Calculated properties

With DFT (r2SCAN), we obtain for Cu₄NbTi [#38] (+0.5% (001) biaxial strain) a maximum distance from Cu to its first-shell neighbors of 2.918 Å and a (001) out-of-plane strain of -0.528 %.
Calculations on FeZnSe₂ [#115] with r2SCAN+rVV10 (remark: not the ground state) yield a cell volume per atom of 22.2 Å^3/atom.
With DFT (PBEsol), we obtain for hexagonal close-packed La (-1.2% axial strain in the [112̄0] direction) a min. optical phonon freq. at Γ (imag. as negative) of 24.37 1/cm.
Calculations on a two-dimensional crystal of GeSe with WC yield an E_vac − E_CBM of 3.44 eV.
Calculations on HfZr5N6 [C2/m] with DFT (PBEsol) yield a formation enthalpy of -1.98 eV atom⁻¹.
Calculations on ordered In₀.₈₇₅Al₀.₁₂₅N [#6] (-1% (001) biaxial strain) with DFT (r2SCAN) yield a maximum distance from In to its first-shell neighbors of 2.238 Å and a (001) out-of-plane strain of 0.744 %.
With DFT (PBE), we obtain for Sr4AuInN2 [Amm2] a cell volume per atom of 25.3 Å^3/atom.
With DFT (PBE), we obtain for WTiO₅ [#31] a computed energy band gap of 1.23 eV.
With r2SCAN+D3(BJ), we obtain for HfSSe [#156] an elastic constant C13 of 8.29 GPa, an elastic constant C33 of 37.11 GPa, an elastic constant C44 of 10.33 GPa and a polycrystalline Poisson's ratio ν (Hill average) of 0.217.
Calculations on AlB2-type MoB₂ with PET-OMAD-S (machine-learned potential) (remark: without LO-TO splitting) yield a highest phonon wavenumber at q = 0 (without LO–TO splitting) of 851 1/cm.
With DFT (PBEsol), we obtain for rhombohedral Sb [R-3m] (-0.5% biaxial strain in the (0001) plane) a strain energy of 0.483 meV/atom and a mean in-plane stress (negative in compression) of -0.514 GPa.
With PET-MAD-S 1.6 (machine-learned potential), we obtain for GeSb₂S₄ [#119] (remark: doubtful: it includes the strain energy of another functional's geometry) a formation enthalpy of -0.15 eV atom⁻¹.
Calculations on a two-dimensional crystal of GeInSbTe₄ (same cell size and shape as GeBiSbTe₄) with WC (remark: doubtful: the gap is so narrow that the bands may be crossed or inverted) yield a computed energy band gap of 0.11 eV.
With DFT (PBE), we obtain for AuAg₃Cl₄ [#215] an average electron effective mass of 0.25 m0.
With DFT (PBE), we obtain for FeCoNa₂O₄ [#164] a cell volume per atom of 10.3 Å^3/atom.
Calculations on ZnCdMg₂Se₄ [#156] with PET-OMAD-S+D3(BJ) (machine-learned potential) yield a formation enthalpy of -0.84 eV atom⁻¹.
Calculations on In4Ga4SSe7 [P3m1] (-0.75% biaxial strain in the (0001) plane) with r2SCAN+D3(BJ) yield a cell volume per atom of 26.3 Å^3/atom.
Calculations on Ni₃CoSiGe₃ [#6] with MACE-MPA-0 (machine-learned potential) yield a bulk modulus K of 143 GPa.
With DFT (LDA), we obtain for ordered Sc₀.₅Al₀.₅N [#33] (-1.5% (100) biaxial strain) a computed smallest valence-to-conduction band gap at the same k-point of 2.256 eV.
Experimentally, C (Fd-3m) has a band gap of 5.3 eV (diamond, 300 K). Calculations on cubic diamond (C) with PBE0 yield a computed energy band gap of 6.04 eV.
With DFT (PBE), we obtain for α-hexacelsian (Al₂BaSi₂O₈) a computed smallest valence-to-conduction band gap at the same k-point of 5.161 eV.
With rSCAN, we obtain for a sheet of GeSb2Te4 (+1% uniaxial strain in its plane, at right angles to a shortest lattice vector, other dimensions held) a strain energy of 0.541 meV/atom and an in-plane uniaxial stress (+ tensile, − compressive) of 0.857 N/m.
With HSE06@PBE, we obtain for ordered Mg₀.₅Zn₀.₅Se [#186] a computed smallest valence-to-conduction band gap at the same k-point of 2.792 eV.
Calculations on Ca4SeTe3 [P-4m2] with B3LYP yield a computed smallest valence-to-conduction band gap at the same k-point of 3.818 eV.
With DFT (r2SCAN), we obtain for CdAs2O6 [P-31m] a shear modulus (VRH average) of 70.62 GPa, a VRH Young's modulus of 183.8 GPa, an elastic constant C11 of 352.7 GPa, an elastic constant C12 of 150.7 GPa and an elastic constant C13 of 78.69 GPa.
With DFT (PBE), we obtain for TiHfGeSi₃ [#5] (+2.4% biaxial strain in (001), no Poisson relaxation) a D(E) averaged from about 0.2 eV below to about 0.2 eV above E_F of 0.358 states/eV per atom and a mean in-plane stress (negative in compression) of 6.367 GPa.
Calculations on a two-dimensional crystal of MoSSe with DFT (PBE) (remark: doubtful) yield an IP of 5.27 eV.
Calculations on Ti₃LiS₆ [#164] with GFN1-xTB (tight binding) (remark: doubtful: it relaxed to a cell whose proportions differ from the given one's by over 8%) yield a D(E) averaged from about 0.2 eV below to about 0.2 eV above E_F of 1.155 states/eV per atom.
When SnBaO3 (Pm-3m) is measured, the shear modulus is 99.9 GPa (cubic, ceramic, 298 K, about 95% dense) and the Young's modulus is 244 GPa (powder, ultrasonic pulse-echo). With MACE-MPA-0+D3(BJ) (machine-learned potential), we obtain for perovskite SnBaO₃ (initial structure: P4mm) a shear modulus (VRH average) of 87.54 GPa, a VRH Young's modulus of 217.4 GPa, an elastic constant C11 of 264.3 GPa, an elastic constant C12 of 78.50 GPa, an elastic constant C44 of 84.14 GPa and a total energy with respect to the Pm3̄m structure of 0.00 meV/atom.
With DFT (PBE), we obtain for WLi₈O₆ [#148] (-1.5% (0001) biaxial strain) (remark: doubtful) a D(E) averaged from about 0.4 eV below to about 0.4 eV above E_F of 0.439 states/eV per atom.
Calculations on FeOs₃La₅O₁₆ [#2] with PBE+U yield a cell volume per atom of 13.2 Å^3/atom.
With DFT (PBE), we obtain for a two-dimensional crystal of Bi₂SrO₄ (biaxial in-plane strain ε = +0.75%) an IP of 4.73 eV.